At the DFT (PBE) level, tetragonal LaMnAl2 (P4/mmm) shows a net magnetic moment μ of 0.33 μB/atom.

According to r2SCAN+rVV10, V2SSe3 (P3m1) has a net magnetic moment μ of 0.32 μB/atom.

According to r2SCAN meta-GGA, tetragonal CaNi2O4 (I4_1/a) has a net magnetic moment μ of 0.28 μB/atom.

According to r2SCAN+rVV10, Re2O4Cl5 (P1) (-0.75% biaxial strain in the (001) plane) has a net magnetic moment μ of 0.09 μB/atom.

At the WC level, Nb3VO8 (C2/m) shows a net magnetic moment μ of 0.24 μB/atom.

At the DFT (PBE) level, orthorhombic Mn2FeNi3 (Pmmm) shows a net magnetic moment μ of 1.09 μB/atom.

At the DFT (PBEsol) level, monoclinic AuCr2GaO4 (C2/m) (+1% biaxial strain in the (001) plane) (remark: not the ground state) shows a net magnetic moment μ of 0.70 μB/atom.

According to DFT (PBE), rhombohedral Zr3Co8Al (R3m) (-1.2% uniaxial strain along [0001]) (remark: doubtful) has a net magnetic moment μ of 0.41 μB/atom.

When unstrained Ni2MnSn (Fm-3m) is measured, the saturation moment per atom is 1.012 μB (saturation magnetisation). At the DFT-LDA level, Heusler Ni2MnSn (-0.8% biaxial strain in the (111) plane) shows a net magnetic moment μ of 0.92 μB/atom.

According to HSE06 hybrid DFT, a sheet of GdLaBr6 (on the lattice of GdYBr6) has a net magnetic moment μ of 0.88 μB/atom.

At the DFT (PBE) level, tetragonal NbTiO4 (I-4m2) shows a net magnetic moment μ of 0.11 μB/atom.

At the rSCAN level, hexagonal WReSe4 (P-6m2) shows a net magnetic moment μ of 0.17 μB/atom.

According to PBE+U, orthorhombic RbCr3F10 (Pmma) has a net magnetic moment μ of 0.00 μB/atom.

According to rev-vdW-DF2, trigonal MoReSe3Te (P3m1) (at 3 GPa) has a net magnetic moment μ of 0.06 μB/atom.

At the PBEsol+U level, Hf2ZrVO8 (Cmmm) (-1.2% biaxial strain in the (001) plane) shows a net magnetic moment μ of 0.08 μB/atom.

At the DFT (PBE) level, hexagonal manganese(II) selenide (P6_3/mmc) (+1.5% biaxial strain in the (10-10) plane, other dimensions held) shows a net magnetic moment μ of 0.00 μB/atom.

According to r2SCAN meta-GGA, triclinic Mg2Co2ZnO5 (P1) has a net magnetic moment μ of 0.00 μB/atom.

According to r2SCAN meta-GGA, tetragonal Mn4Al6WO16 (I-4) has a net magnetic moment μ of 0.00 μB/atom.

At the DFT (PBE) level, orthorhombic TiVO4 (Cmmm) (-0.5% uniaxial strain along [001]) shows a net magnetic moment μ of 0.17 μB/atom.

At the DFT (PBE) level, CoCu (P3m1) shows a net magnetic moment μ of 0.80 μB/atom.

According to DFT (PBE), orthorhombic Re3Fe3Pt2 (Amm2) (-4.5% uniaxial strain along [001], other dimensions held) has a net magnetic moment μ of 0.42 μB/atom.

According to r2SCAN meta-GGA, monoclinic Cs2Ag2CrO4 (C2/m) has a net magnetic moment μ of 0.22 μB/atom.

At the PBE+U level, SrCoF5 (C2/c) shows a net magnetic moment μ of 0.00 μB/atom.

Measurements on Fe0.5Ni0.5 (alloy, Fm-3m) at ambient pressure find a saturation moment per atom of 1.65 μB (magnetisation). According to DFT (PBEsol), L10 NiFe (P4/mmm) (at 9 GPa) has a net magnetic moment μ of 1.53 μB/atom.

At the PBE+D3(BJ) level, HfVSe4 (P-3m1) (+1% biaxial strain in the (0001) plane) shows a net magnetic moment μ of 0.18 μB/atom.

At the rev-vdW-DF2 level, tetragonal TaNi3 (I4/mmm) (on the lattice of TaPd3) shows a net magnetic moment μ of 0.00 μB/atom.

At the DFT (PBE) level, Fe4O5 (Cmcm) (remark: not the ground state) shows a net magnetic moment μ of 1.89 μB/atom.

At the PBE+U level, monoclinic SrBiMnO4 (C2) shows a net magnetic moment μ of 0.57 μB/atom.

According to WC, tetragonal FeZnTe2 (P-4m2) has a net magnetic moment μ of 0.00 μB/atom.

According to PBE+U, monoclinic NiSn3O2F10 (C2/m) has a net magnetic moment μ of 0.12 μB/atom.

According to DFT (PBE), monoclinic Sr2RuNbO6 (C2/m) has a net magnetic moment μ of 0.10 μB/atom.

According to WC, tetragonal Sr2SnRuO6 (I4/m) has a net magnetic moment μ of 0.20 μB/atom.